Calculated properties

[BEEF-vdW] Ga3AlPBiAs2 [Pm]: formation energy from the elements = -0.25 eV/atom
[PET-MAD-S 1.6 (machine-learned potential)] LiSi (lithium monosilicide) [P3m1] (remark: doubtful: it includes the strain energy of another functional's geometry): formation energy from the elements = -0.09 eV/atom; vs experiment: LiSi (I41/a): formation enthalpy -37 kJ/mol (at 298 K, from hydrogen sorption equilibria)
[PET-OMAD-S (machine-learned potential)] Ti6ZnSn [Pm-3]: formation energy from the elements = -0.22 eV/atom
[DFT-LDA] Ca2LaSc [P4mm]: formation energy from the elements = 0.09 eV/atom
[optPBE-vdW] CaTlInBrCl3 [Cm]: formation energy from the elements = -1.74 eV/atom
[DFT (PBEsol)] Ti4GaO2S [P-6m2]: formation energy from the elements = -1.74 eV/atom
[mBEEF] LaPtAs [P63/mmc]: formation energy from the elements = -1.48 eV/atom
[MACE-MPA-0 (machine-learned potential)] ordered CaCd1.5Zn0.5O3 [C2]: formation energy from the elements = -1.77 eV/atom
[HSE06 hybrid DFT] MoCu4 [I4/m]: formation energy from the elements = 0.42 eV/atom
[PET-OMat-S+D3(BJ) (machine-learned potential)] Mg2Al2S2Se3 [P-3m1]: formation energy from the elements = -1.17 eV/atom
[PET-OMat-S (machine-learned potential)] ordered In0.25Al0.75As0.25P0.75 [Amm2]: formation energy from the elements = -0.47 eV/atom
[r2SCAN meta-GGA] Ga5B2As4Sb3 [R3m]: formation energy from the elements = -0.05 eV/atom